As measured, La4MnOS6 (P63mc) has a volume of 22.12 Å³/atom (diffraction). Calculations on La4MnOS6 (space group P63mc) with DFT-r2SCAN yield a volume of 22 Å³/atom. With DFT-r2SCAN, we obtain for the calcium gold silicide CaAu$_2$Si (space group No. 63) a volume of 21 Å³/atom. With DFT-r2SCAN, we obtain for Heusler AlCu$_2$Sc a volume of 15 Å³/atom. When MgSiO3 (R-3) is measured, the volume is 8.75 Å³/atom (diffraction). With DFT-r2SCAN, we obtain for MgSiO$_3$ ilmenite a volume of 9 Å³/atom. With r2SCAN+rVV10, we obtain for Cd$_3$Se$_2$S (space group No. 36) a volume of 27 Å³/atom. With revTPSS, we obtain for Cu5Zn2Ge (space group I4/mmm) a volume of 12 Å³/atom. With DFT-r2SCAN, we obtain for NdRhCu (space group Pnma) a volume of 19 Å³/atom. Measurements on KCu3P3O8F6 (C2/c) find a volume of 12.78 Å³/atom (120 K, diffraction). With r2SCAN+U+rVV10, we obtain for KCu3P3O8F6 (space group C2/c) a volume of 13 Å³/atom. Experiment gives Ce2Si2O7 (P21/c) a volume of 14.09 Å³/atom (298 K, diffraction). With DFT-r2SCAN, we obtain for G-Ce$_2$Si$_2$O$_7$ a volume of 14 Å³/atom. With r2SCAN+U, we obtain for CrTiTaO6 (space group P42nm) a volume of 11 Å³/atom. With DFT-r2SCAN, we obtain for Sr$_2$Zn$_7$Al intermetallic (space group No. 115) a volume of 20 Å³/atom. With DFT-r2SCAN, we obtain for ZrMo2N (space group P4/nmm) a volume of 14 Å³/atom. Calculations on Pd$_4$Cu$_3$ intermetallic (space group No. 12) with DFT-r2SCAN yield a volume of 14 Å³/atom. Calculations on the barium lanthanum tantalum oxide Ba$_2$LaTaO$_6$ (space group No. 12) with DFT-HSE06 yield a volume of 16 Å³/atom. With r2SCAN+rVV10, we obtain for Ge$_3$Te$_4$ (space group No. 166) a volume of 27 Å³/atom. In the lab, NaRhO2 (R-3m) shows a volume of 10.75 Å³/atom (diffraction). Calculations on the sodium rhodium oxide NaRhO$_2$ (space group No. 194) with r2SCAN+rVV10 yield a volume of 11 Å³/atom. Calculations on Sc5Se8 (space group C2/m) with DFT-r2SCAN yield a volume of 25 Å³/atom. Calculations on Ti$_4$GeN$_3$ (space group No. 194) with DFT-r2SCAN yield a volume of 11 Å³/atom. With DFT-HSE06, we obtain for InAgTeS (space group No. 24) a volume of 29 Å³/atom. With DFT-r2SCAN, we obtain for the scandium titanium nitride Sc$_2$Ti$_2$N$_3$ (space group No. 166) a volume of 12 Å³/atom. Calculations on BaKBO$_3$ (space group No. 12) with DFT-r2SCAN yield a volume of 15 Å³/atom. Calculations on Cu$_3$SbTe$_4$ (space group No. 12) with r2SCAN+rVV10 yield a volume of 23 Å³/atom. With DFT-r2SCAN, we obtain for Bi$_3$O$_3$Se (space group No. 148) a volume of 21 Å³/atom. Calculations on KLaNbO6Ti (space group F-43m, #216) with DFT-r2SCAN yield a volume of 12 Å³/atom.